| Crystal | Space group | Method | Bulk modulus [GPa] | experiment |
|---|---|---|---|---|
| SnS | R3m | r²SCAN+rVV10 | 39 | SnS (Pnma): bulk modulus 36.6 GPa (synchrotron powder XRD under pressure) |
| GaZnScGe | Pmmm | r²SCAN | 86 | - |
| ordered Hf0.25Zr0.5Ti0.25O2 | P-1 | r²SCAN | 229 | - |
| filled skutterudite Fe4YP12 | - | r²SCAN | 166 | bulk modulus 144 GPa (filled skutterudite) |
| Mo3N4H | P3m1 | GGA-PBEsol | 235 | - |
| Sc2InGe2 | P4/mbm | r²SCAN | 80 | - |
| InAgTeSe | Pna21 | r²SCAN+rVV10 | 48 | - |
| PdSi4O9N2 | P-1 | r²SCAN+rVV10 | 35 | - |
| cubic antiperovskite K3OI | - | r²SCAN | 22 | - |
| AlFeK2O4 | I-4 | r²SCAN+U | 67 | - |
| Al3Y6LiSe14 | P3 | r²SCAN+rVV10 | 58 | - |
| In2Zr | I41/amd | r²SCAN | 91 | - |
| Ca7Sn2Bi2 | R-3m | r²SCAN | 31 | - |
| Cd2GeTe2Se | R3m | r²SCAN+rVV10 | 45 | - |
| VSnMgO3F3 | P21 | r²SCAN | 150 | - |
| Ga3SiCN3 | Pm | r²SCAN | 205 | - |
| GaBeNS | R3m | r²SCAN | 139 | - |
| SrHo2Te3 | P-3m1 | r²SCAN | 55 | - |
| BeHfGe | P-6m2 | GGA-PBEsol | 146 | - |
| AgCu8Be4AuSi4B2S20 | I-4 | r²SCAN | 94 | - |
| LiYMg8 | P3m1 | r²SCAN | 34 | - |
| ordered Hf0.5Ti0.5BeSi | P-3m1 | r²SCAN | 147 | - |
| Cs2BiSb | P21 | r²SCAN+rVV10 | 13 | - |
| Hf3Sr2O8 | C2/m | r²SCAN | 119 | - |